DFT results

According to GW (G0W0 from HSE06), GaAl2P2As [#156] has a calculated bandgap energy of 2.27 eV. At the HSEsol level, SnAs2Te4 [R-3m] shows a calculated bandgap energy of 0.42 eV. According to HSE, Cd3PbSe4 [R3m] has a calculated bandgap energy of 1.70 eV. According to DD-r2SCANH, CdGaSbSe [#160] has a calculated bandgap energy of 0.99 eV. According to r2SCAN+D3(BJ)-ATM, YAlO3 [R-3] has a calculated bandgap energy of 5.37 eV. According to r2SCAN0, h-boron nitride (at 2 GPa) has a calculated bandgap energy of 6.59 eV. When BN (hexagonal, P63/mmc) at ambient pressure is measured, the band gap is 6.4 eV (approximate). At the HSE level, LaNi3Rh2 [#65] shows a calculated bandgap energy of 0.00 eV. According to GGA-PBEsol, Co4Ga3Ge [#123] (+1% uniaxial strain along [110], other dimensions held) has a calculated bandgap energy of 0.00 eV. At the DD-r2SCANH level, MgGeZn2SO3 [#25] shows a calculated bandgap energy of 4.18 eV. According to HSE, ZrAg2In [#10] has a calculated bandgap energy of 0.00 eV. According to r2SCAN+D3(BJ), ordered NbSe0.75S1.25 [#8] has a calculated bandgap energy of 0.00 eV. According to TPSSh, TiO2 [C2/m] has a calculated bandgap energy of 3.37 eV. In experiments on TiO2 (tetragonal), the band gap is 3.05 eV. At the HSE level, InGaZnO4 [R3m] (+2% biaxial strain in the (0001) plane, other dimensions held) shows a calculated bandgap energy of 2.80 eV. Measurements on unstrained InGaZnO4 (R-3m) find a band gap of 3.27 eV (powder, optical gap). At the HISS level, FeGa2Te4 [#111] (-3.6% uniaxial strain along [001]) (remark: not the ground state) shows a calculated bandgap energy of 1.17 eV. According to HSEsol, ordered HgS0.6Te0.4 [#44] (on the lattice of Cd5S3Te2) has a calculated bandgap energy of 0.00 eV. According to HSE, SnZn4Se5 [#44] has a calculated bandgap energy of 1.41 eV. According to optB88-vdW, BaPt2In [#166] has a calculated bandgap energy of 0.00 eV. At the mBEEF level, TiHfWC3 [#44] shows a calculated bandgap energy of 0.00 eV. According to HSE06+D3(BJ), MgAl2Te4 [#166] has a calculated bandgap energy of 1.45 eV. At the PBE0 level, Lu2Y2GaN5 [#166] shows a calculated bandgap energy of 2.05 eV. At the r2SCAN+rVV10 level, ZnPbAs2 [R3m] shows a calculated bandgap energy of 0.00 eV. At the GGA-PBEsol level, Hg5S4Se [Imm2] shows a calculated bandgap energy of 0.00 eV. At the MS1 level, NbSi2C3 [I-4m2] shows a calculated bandgap energy of 0.00 eV. According to r2SCAN+rVV10, RuPd2NiGe2 [#115] (+0.5% uniaxial strain along [001]) has a calculated bandgap energy of 0.00 eV. At the LDA level, ZnGeS2 [P3m1] shows a calculated bandgap energy of 1.18 eV. According to DD-RSH-CAM, K4Cu4SeS3 [Imm2] (-1.2% biaxial strain in the (010) plane) has a calculated bandgap energy of 2.03 eV. At the HSE level, TiV2TaSi4 [#25] shows a calculated bandgap energy of 0.00 eV. According to HSEsol, SrYCuS3 [Cmcm] has a calculated bandgap energy of 2.19 eV. At the r2SCAN+SOC level, Hf3NbAl2 [C2/m] shows a calculated bandgap energy of 0.00 eV. According to HSEsol, CaCu2InS4 [#121] has a calculated bandgap energy of 0.00 eV. At the PBE0 level, Cs2ThBr5I [#107] (+0.8% uniaxial strain along [100]) shows a calculated bandgap energy of 5.58 eV. According to MS0, Cu2In [C2/c] has a calculated bandgap energy of 0.00 eV.